First-principles data

NbWMo2S8 in Pmm2, +3% shear strain between [100] and [001]; GFN1-xTB (tight binding); density of states within about 0.4 eV of the Fermi level: 0.362 states/eV per atom; energy relative to the unstrained cell: 2.758 meV/atom; shear stress: 1.725 GPa
rhombohedral diindium trisulfide (In2S3) in R-3m, +2% [1-100] uniaxial strain, lateral dimensions fixed; PET-OMat-S+D3(BJ) (machine-learned potential); energy relative to the unstrained cell: 2.999 meV/atom; uniaxial stress, positive in tension: 2.134 GPa
HfTiN in Pmn21, +0.8% uniaxial strain along [010]; PBE; density of states within about 0.2 eV of the Fermi level: 0.475 states/eV per atom
MgZnO2 in P3m1, -2.25% uniaxial strain along [11-20]; PBE; mean electron mass: 0.27 m_e
tetragonal RbLi2SrSe4 in I4mm; PET-OMat-S (machine-learned potential); volume: 25 Å³/atom
monoclinic BaCaMg4P4 in P2/m; r2SCAN; hole mass (harmonic mean over directions): 0.423 m_e
rhombohedral Ga4InAs5 in R3m; PBE+D3(BJ); energy of formation: -0.3 eV/atom
Rb3ScCl6 in Fm-3m; PBEsol; volume: 33 Å³/atom; vs expt.: volume = 30.52 Å³/atom (293 K, diffraction)
rhombohedral silver gallate (AgGaO2) in R3m; LDA; mean Fermi velocity: 1.332 10⁵ m/s
cubic Sr2PbTiO6 in Fm-3m; PBEsol; theoretical smallest direct gap: 2.067 eV
cubic Mn3ZnN in Pm-3m, (001) in-plane biaxial strain of -2%; PBE; net moment: 0.7 μB/atom
hexagonal titanium(IV) oxide (TiO2) in P6222; LDA; mean electron mass: 1.15 m_e; vs expt.: TiO2 (anatase, I41/amd): electron mass = 1 m_e (smallest effective mass, slightly oxygen-deficient)